Calculated properties

According to LAK, the (110) surface of Li4NH in I41/a, No. 88 (slab thickness = 3.4 Å) (remark: doubtful: it includes the strain energy of another functional's geometry) has a surface energy σ of 0.7 J/m².
At the AM05 level, a neutral phosphorus vacancy defect in Al3PAs2 in I-4m2, No. 119 (30-atom host supercell) shows a calculated largest Eg near the Fermi energy of 1.153 eV and a calculated HOMO-LUMO gap of 0.000 eV.
At the PET-OMat-S (machine-learned potential) level, GaAl2B3As6 in Cm, No. 8 shows a VRH shear modulus G of 60.89 GPa, a Hill-averaged Young's modulus of 148.2 GPa, a highest Γ-point phonon frequency of the simulation cell of 605.3 cm^-1 and a mixing enthalpy with respect to Cm GaAl5As6 and Cm GaB5As6 of 96.82 meV per atom.
At the DFT-PBEsol level, BaZnOS in Cmcm, No. 63 shows a calculated largest Eg near the Fermi energy of 2.142 eV and a calculated HOMO-LUMO gap of 2.142 eV. When BaZnOS (Cmcm) is measured, the band gap is 3.9 eV (powder, diffuse reflectance).